Computed values

Formula  Symmetry  Theory  Remark  Result  experiment
WTeSe  P-6m2  HSE06+D3  -  cell volume per atom 20.9 Å^3/atom  -
K2V3O8  P21212  HSE06 hybrid DFT  the magnetic order is undecided  maximum local magnetic moment 0.67 μB; saturation magnetisation μ_0M_s 0.05 T; ferromagnetic stabilization energy relative to the lowest competing magnetic order 0.0 meV per magnetic atom  K2V3O8 (P4bm): ordered moment 0.72 μB (single crystal, for V, 1.6 K, single-crystal neutron diffraction)
Ra6IrPt2  C2/m  r2SCAN meta-GGA  -  enthalpy of formation -0.45 eV per atom  -
Ca2PbH  P4/nmm  DFT-LDA  -  cell volume per atom 22.1 Å^3/atom  -
Mg3Ti3O2N4  P-3m1  r2SCAN meta-GGA  -  bulk elastic modulus 220 GPa  -
Ta3W2B12  P6/mmm  r2SCAN meta-GGA  -  density 11.11 g/cm3; atomization energy per atom 7.23 eV per atom; density of states at the Fermi energy 0.20 per eV per atom  -
CaMg  Pm-3m  GGA-PBEsol  -  density 1.77 g/cm3; density of states at the Fermi energy 0.86 per eV per atom  -
LiHfFeAs  F-43m  HSE06 hybrid DFT  -  calculated band gap 1.44 eV  -